DFT results

With PBE, we obtain for Nb2CN [P-6m2, #187] a theoretical energy band gap of 0.00 eV.
With rev-vdW-DF2, we obtain for ScAgSe2 [P-3m1, #164] (biaxial ε_∥ = +1.5%, (0001) plane) an electron band mass of 0.61 m0.
With PBE, we obtain for ordered Cd0.75Hg0.25S [P-43m, #215] a volume of 26.7 Å3/atom.
Calculations on RbLuS2 [R-3m, #166] with PBEsol yield an elastic-constant Debye temperature T_D of 271.1 K.
Calculations on ordered Ge0.25Si0.75 [P3m1, #156] (-1.5% uniaxial deformation along [0001]) with SCAN yield a volume of 20.4 Å3/atom.
Calculations on elpasolite Cs2AgBiCl6 with PET-OMat-S+D3(BJ) (machine-learned potential) yield a volume of 31.4 Å3/atom. When it is measured, the volume is 31.43 Å³/atom (293 K, diffraction).
Calculations on Föppl-structure LiO (under biaxial strain of +3% in the (11-20) plane, other dimensions fixed) with HSE06@PBE yield a theoretical energy band gap of 4.24 eV. As measured, unstrained LiO (P63/mmc) has an optical gap of 3.0 eV (powder, 295 K, UV/Vis diffuse reflectance).
Calculations on rock-salt CsF [Fm-3m, #225] (at a pressure of 3 GPa) with PBE (remark: doubtful) yield an average linear thermal expansion coefficient at 300 K of 21.27 ppm/°C and a Grüneisen parameter at 300 K of 1.436. Experimentally, CsF (B1, Fm-3m) at ambient pressure has a linear thermal expansion coefficient of 31.7 10⁻⁶/K (303 to 348 K). Experimentally, CsF (Fm-3m) at ambient pressure has a Grüneisen parameter of 1.49 (298.15 K, thermodynamic).